First-principles data

formula	symmetry	system	expt.	functional	remark	result
MAX-phase Ta2GaC	-	-1.2% biaxial strain parallel to (0001)	-	r²SCAN	-	volume 14.0 Å³/atom
Al3W2Mo	P2/m, monoclinic	-	-	PET-OMat-S (machine-learned potential)	-	formation energy 0.01 eV/atom
Ti7MnGe4	C2/m	+1.6% biaxial strain in the (001) plane	-	HSE	-	calculated band gap 0.00 eV
KNaOsO4	I-4, tetragonal	-	-	optPBE-vdW	-	volume 19.6 Å³/atom
Ga3Al3P4Sb2	Pmm2	-	-	PET-MAD-S 1.6 (machine-learned potential)	-	formation energy -0.45 eV/atom
ordered Hf0.5Ti0.5Sn2	I422, tetragonal	-	-	r²SCAN	-	density of states within about 0.4 eV of the Fermi level 0.509 states/eV per atom
Ta3MoN4	P-6m2, hexagonal	-	-	r²SCAN	-	density of states within about 0.2 eV of the Fermi level 0.367 states/eV per atom
SrGa2SiN4	I-42m, tetragonal	fixed CaGa2SiN4 cell	-	GGA-PBEsol	-	calculated band gap 1.51 eV
α-quartz GeO2	P3121	-	highest zone-centre phonon = 960 cm⁻¹ (Raman)	PET-MAD-S 1.6 (machine-learned potential)	without LO-TO splitting	highest zone-center phonon 932 cm-1
Ta2Cu2In	I4/mmm	-	-	r²SCAN	-	volume 16.7 Å³/atom
ordered Hg0.25Zn0.75Se0.5Te0.5	P3m1, trigonal	+1.5% axial strain in the [11-20] direction	-	HSE	-	calculated band gap 0.51 eV
CaIn2PbCl6	R3, rhombohedral	-	-	vdW-DF	-	hole mass (harmonic mean over directions) 3.836 m_e
Ti6PdAg	Pm-3	-	-	EAM (force field)	-	longitudinal speed of sound in a polycrystal 4.640 km/s; transverse speed of sound in a polycrystal 1.639 km/s; elastic Debye temperature 211.8 K
Cs3Nb2BiO9	P-3m1, trigonal	-	-	r²SCAN	-	volume 14.6 Å³/atom
ordered Sn2.5Ge0.5C2	I-4m2, tetragonal	-	-	r²SCAN	without LO-TO splitting	highest zone-center phonon 595 cm-1
Ba2HgP2	I4/mmm, tetragonal	-	-	HSE	-	formation energy -0.94 eV/atom
Sr4BeCdP2As2	Pm, monoclinic	-	-	r²SCAN	-	hole mass (harmonic mean over directions) 0.236 m_e
InNiO2	C2/m, monoclinic	-	-	GGA-PBEsol	-	density of states within about 0.4 eV of the Fermi level 0.530 states/eV per atom; spin polarisation near the Fermi level 52.73 %; highest zone-centre vibration of the computed cell 505.3 cm⁻¹
LiCuInAlTe2S2	P1	-	-	r2SCAN+SOC	-	hole mass (harmonic mean over directions) 0.469 m_e; energy of mixing from LiCuInAlTe4 and LiCuInAlS4 in the I-4 structure 29.17 meV/atom
In6Sb2SeS3	Amm2	-	-	r²SCAN	-	mean distance from S to its 6 nearest neighbours 2.896 Å
Pt4P3N5	R3, rhombohedral	-	-	GGA-PBEsol	-	volume 11.5 Å³/atom
VCu3	Pm-3m, cubic	-	-	PBEsol+DMFT	-	largest lasting moment of a d shell in the paramagnet 3.013 μB; largest instantaneous moment of a d shell 3.275 μB
Zr3MoC2N2	P-6m2	-	-	HSE	doubtful: it includes the strain energy of another functional's geometry	formation energy -1.12 eV/atom
CdZn5S5Se	P3m1, trigonal	-	-	GGA-PBEsol	without LO-TO splitting	highest zone-center phonon 342 cm-1